Simulation summary

[r2SCAN+rVV10] tetragonal GeYZr (I4/mmm, No. 139): density = 6.15 g/cm³, energy above competing phases = 29 meV/atom, cohesive energy = 5.60 eV/atom, states at Fermi level = 0.83 per eV per atom
[our DFT code (PBEsol)] HfO2: monoclinic HfO2 with 1 Ti added, and 1 Hf and 1 O removed, structure 3064fe: energy from the start = -0.35 eV
[HSE06+D3] trigonal BiO2SY (P3m1, No. 156): calculated least direct gap = 3.82 eV, density = 7.16 g/cm³, energy above competing phases = 59 meV/atom
[r2SCAN] hexagonal LaPt2Sn (P63/mmc, No. 194): energy of formation = -1.01 eV/atom
[r2SCAN, against HSE06's band edges] Rb2Sn2O3 (R-3m), N on O's site: defect's acceptor level, above the valence-band top = 0.65 eV, defect's deepest level, from the nearer band edge = 0.65 eV
[VASP (PBE, initial state)] Si–Si(O) dimer bearing HO– (left) and –SH (right) groups and subjected to −1.7% strain: O 1s shift = -0.10 eV, Si 2p shift of the right atom = 0.65 eV
[r2SCAN+rVV10] ilmenite-type CdGeO3: energy of formation = -1.70 eV/atom
[r2SCAN] AcAlGe (I41md): net moment = 0.00 μB/atom
[VASP (HSE06, coarse mesh)] GaIn3As3Sb with −1% applied strain: radiative coefficient B = 0.279 10⁻¹⁰ cm³/s, log10 of the direct hole Auger coefficient Cp = -26.23 cm⁶/s, height of the lowest X or L valley = 0.519 eV
[r2SCAN] rutile O2Ta (P42/mnm, No. 136): calculated band gap = 0.00 eV; vs measured: O2Ta (P42/mnm): band gap = 0.3 eV (film, spectroscopic ellipsometry)
[r2SCAN] hexagonal AcAuZn (P63/mmc, No. 194): net moment = 0.00 μB/atom
[r2SCAN+rVV10] LiAgO2 (C2/m), (10-1) surface: surface energy = 0.51 J/m2